Calculated properties

[PBE] Mn3Co3Ga2 [R-3m, no. 166] (remark: doubtful): mean atomic volume = 12.2 A^3/atom
[LDA] PbCaSn2O6 [P4/mmm]: mean atomic volume = 12.9 A^3/atom
[PET-OMat-S (machine-learned potential)] TiVO4 [Cmmm, no. 65], uniaxial strain ε = +4.5% along [001]: strain energy E_s = 16.18 meV atom⁻¹, tension-positive uniaxial stress = 11.07 GPa
[PBE] YPtSb [F-43m], -2% biaxial strain in the (001) plane: strain energy E_s = 10.75 meV atom⁻¹, mean biaxial stress (tension positive) = -3.633 GPa
[PBEsol] LaIn3 [Pm-3m, no. 221]: density of electronic states g(E) within roughly 0.2 eV on either side of the Fermi level = 0.525 states/eV per atom
[PW91] BaCoPdAs2 [I-4m2, no. 119] (remark: not the ground state; doubtful): largest local spin magnetic moment μ_spin = 1.246 μ_B
[PBE] MoSnSe4 [Imma]: mean atomic volume = 26.8 A^3/atom
[rigid-ion Morse (force field)] TiGeSiO6 [P2, no. 3], uniaxial strain ε = -1% along [010]: strain energy E_s = 0.359 meV atom⁻¹, tension-positive uniaxial stress = -0.660 GPa
[HSE06@PBE] HgF2 [Fm-3m, no. 225]: calculated electronic band gap = 2.98 eV
[PET-OMat-S+D3(BJ) (machine-learned potential)] novgorodovaite (CaCH2O3Cl), -1.5% biaxial strain parallel to (001): mean atomic volume = 11.6 A^3/atom; vs measured: unstrained CaCH2O3Cl (C2/m): volume = 11.88 Å³/atom (diffraction)
[PET-OMAD-S (machine-learned potential)] MoN [P-6m2], on the lattice of NbN: min. optical phonon freq. at Γ (imag. as negative) = 401.0 cm^-1
[HSE06@PBE] 4H-SiC [P63mc, no. 186], +0.5% biaxial strain parallel to (0001): calculated electronic band gap = 3.21 eV; vs measured: unstrained SiC (4H, P63mc): band gap = 3.2 eV (298 K)
[LDA] VWO5 [Pmn21, no. 31]: calculated electronic band gap = 0.00 eV
[SevenNet-l3i5 (machine-learned potential)] wurtzite BeO [P63mc, no. 186], uniaxial strain ε = -3% along [0001]: strain energy E_s = 8.752 meV atom⁻¹, tension-positive uniaxial stress = -13.31 GPa
[PBEsol] YGaP2 [P-4m2, no. 115]: formation energy = -0.56 eV per atom
[PBE] MgAl [R-3m] (remark: without LO-TO splitting): highest optical phonon frequency at Γ = 288 cm^-1
[PBE] alpha′-Ag3In [Pm-3m, no. 221], uniaxial strain ε = +2% along [001] (remark: doubtful): density of electronic states g(E) within roughly 0.2 eV on either side of the Fermi level = 0.308 states/eV per atom
[r2SCAN+rVV10] SnTiTe4 [P-3m1, no. 164], at a pressure of 1.5 GPa: density of electronic states g(E) within roughly 0.2 eV on either side of the Fermi level = 0.368 states/eV per atom
[LDA] Eu2HgAl [Fm-3m, no. 225]: ⟨v_F⟩ = 4.446 10⁵ m/s, largest local spin magnetic moment μ_spin = 7.031 μ_B
[PBE] α-quartz SiO2 [P3221], at 10 GPa: mean atomic volume = 11.1 A^3/atom; vs measured: SiO2 (P3221) at ambient pressure: volume = 12.58 Å³/atom (298 K, diffraction)
[r2SCAN] Nb5CN4 [R-3m], at 9 GPa: mean atomic volume = 10.6 A^3/atom
[SevenNet-l3i5+D3(BJ) (machine-learned potential)] Li2NiMn3O8 [R-3m], +1% biaxial strain in the (0001) plane (remark: not the ground state): mean atomic volume = 10.2 A^3/atom
[PBE] TiSnS4 [P3m1, no. 156] (remark: doubtful: it includes the strain energy of another functional's geometry): formation energy = -0.82 eV per atom
[PBEsol] wurtzite GaP [P63mc, no. 186], uniaxial strain ε = -1.6% along [0001] (remark: without LO-TO splitting): highest optical phonon frequency at Γ = 378 cm^-1; vs measured: unstrained GaP (F-43m): highest zone-centre phonon = 364.2 cm⁻¹ (far-infrared ellipsometry)